Simulation summary

crystal & space group & method & remark & result & experiment \\
\hline
PSe$_{3}$Y$_{4}$ & Cmmm, #65 & DFT (r2SCAN) & - & yttrium 4d density of states at the Fermi energy per eV per yttrium atom 0.64; phosphorus 3p density of states at the Fermi energy per eV per phosphorus atom 0.050; selenium 4p density of states at the Fermi energy per eV per selenium atom 0.069 & - \\
Mg4GaBi2 & P1 & DFT (r2SCAN) & - & elastic stiffness C44 12.6 GPa; elastic stiffness C55 13.4 GPa; elastic stiffness C66 18.5 GPa; elastic stiffness C14 0.7 GPa; elastic stiffness C15 -3.6 GPa; elastic stiffness C16 -0.9 GPa & - \\
NaSTeY & R3m, #160 & r²SCAN+rVV10 shifted to the HSE06 gap & - & refractive index for 589 nm light polarised normal to the c axis 2.80; refractive index along the c axis at 589 nm 2.52 & - \\
Sr$_{6}$Zn$_{5}$ & Immm, #71 & DFT (r2SCAN) & - & bulk modulus K 24 GPa & - \\
F$_{11}$Hf$_{2}$Sr & Ibam, #72 & DFT (r2SCAN) & - & density of states at the Fermi level with spin-orbit coupling 0.77 per eV per atom & - \\
IrPdZnGa & F-43m & DFT (r2SCAN) & - & electronic density of states at the Fermi level N(E$_{F}$) 0.39 per eV per atom & - \\
FMoO$_{4}$Tb & P2$_{1}$/c, #14 & DFT (r2SCAN) & 4f levels left out & ∂E$_{g}$/∂p 5.0 meV/GPa; computed derivative of the band gap with respect to ln V -0.46 eV; computed change in the smallest direct energy gap per unit volumetric strain -0.46 eV; modulus of hydrostatic compression 91.6 GPa & - \\
double perovskite Ba$_{2}$O$_{6}$SbSc & - & GW (G0W0@r²SCAN) & - & computed minimum direct band gap 6.07 eV; renormalisation factor Z at the valence-band maximum 0.77; quasiparticle renormalization factor Z at the CBM 0.82; computed E$_{gap}$ with SO coupling 6.07 eV; computed direct band gap with SOC 6.07 eV & band gap = 4.2 eV (powder, diffuse reflectance) \\
AlBiC$_{2}$Zr$_{4}$ & P$\bar{6}$m2, #187 & DFT (r2SCAN) & - & zirconium 4d density of states at the Fermi energy per eV per zirconium atom 0.37; aluminum 3p density of states at the Fermi energy per eV per aluminum atom 0.11; carbon 2p density of states at the Fermi energy per eV per carbon atom 0.038; bismuth 6s density of states at the Fermi energy per eV per bismuth atom 0.016; bismuth 6p density of states at the Fermi energy per eV per bismuth atom 0.36 & - \\
C$_{10}$H$_{17}$NO$_{3}$S & P$\bar{1}$, #2 & r²SCAN+rVV10 & - & N 2p orbital occupancy per atom 4.0; DOS-weighted average of E − E$_{VBM}$ over occupied N 2p states -6.98 eV; S 3p orbital occupancy per atom 1.4; DOS-weighted average of E − E$_{VBM}$ over occupied S 3p states -6.05 eV & - \\
Al$_{4}$LaNi$_{2}$Sc & Amm2, #38 & DFT (r2SCAN) & - & interband ε$_{2}$ at 0.5 eV 50; interband ε$_{2}$ at 0.75 eV 22; interband ε$_{2}$ at 1 eV 34; interband ε$_{2}$ at 1.25 eV 30; interband ε$_{2}$ at 1.5 eV 27; interband ε$_{2}$ at 2 eV 21 & - \\
Ba$_{4}$La$_{2}$O$_{12}$RuSb & C2/m, #12 & DFT (r2SCAN) & - & Ba 5p orbital occupancy per atom 5.9; DOS-weighted average of E − E$_{VBM}$ over occupied Ba 5p states -11.40 eV; La 5d orbital occupancy per atom 1.4; DOS-weighted average of E − E$_{VBM}$ over occupied La 5d states -2.89 eV; La 4f orbital occupancy per atom 0.3; DOS-weighted average of E − E$_{VBM}$ over occupied La 4f states -1.84 eV & - \\
Ba2Sb & I4/mmm & r²SCAN+rVV10 & - & unscreened free-carrier plasma energy ħω_p 2.07 eV; smallest principal value of unscreened ħω_p 0.54 eV; lowest-energy plasmon 9.01 eV; interband absorption edge 0.33 eV; absorptance averaged over the solar spectrum in the opaque limit 68 %; daylight transmission at 10 nm thickness 40 % & - \\
C$_{2}$HfTi$_{3}$ & P$\bar{3}$m1, #164 & DFT (r2SCAN) & - & average Bader volume of Hf 19.3 Å³; average Bader volume of Ti 12.7 Å³; average Bader volume of C 13.6 Å³ & - \\
K$_{2}$O$_{8}$P$_{2}$Zr & P$\bar{3}$, #147 & DFT (r2SCAN) & - & n-type DOS effective mass 16 mₑ; conduction band effective density of states N$_{c}$ at room temperature 1.5e+21 cm^-3; energy separation between the two lowest conduction bands 0.01 eV; m$_{h}$ 11 mₑ; valence-band density-of-states effective mass 20 mₑ; valence-band effective DOS at room temperature 2.3e+21 cm^-3 & - \\
ScSn$_{2}$Y & Pmc2$_{1}$, #26 & DFT (r2SCAN) & - & Drude plasma energy ħΩ_p 3.31 eV; RMS Fermi velocity 4.77 ×10⁵ m/s; electrical resistivity times electron MFP 21.7 ×10⁻¹⁶ Ω m²; minimum plasma energy ħω_p 1.82 eV; ω$_{p}$,max 4.93 eV; ρλ product along the best axis 9.73 ×10⁻¹⁶ Ω m² & - \\